Sr₄SbBr₅ (C2/m, no. 12), (0 1 0) facet, 9.2 Å thick layer | GAM (remark: doubtful: it includes the strain energy of another functional's geometry) | surface energy per unit area 0.3 J/m2
Ni₃In (Pm3̄m, no. 221) | DFT-HSE06 | theoretical band gap 0.0 eV [expt.: Ni3In (P63/mmc): band gap 0 eV (a metal, no gap)]
Y₈GaTe₄S₃ (R3̄m, no. 166), Se incorporated on the Te sublattice (site 1 of 2), 1 out of 8 | DFT-PBEsol | ΔE_sub -0.8 eV
MgAg₂Cu (I4̄m2, no. 119), (1 0 0) facet, 5.9 Å thick layer | DFT-r2SCAN | electronic density of states near the Fermi level (within about 0.2 eV) 0.364 states/eV per atom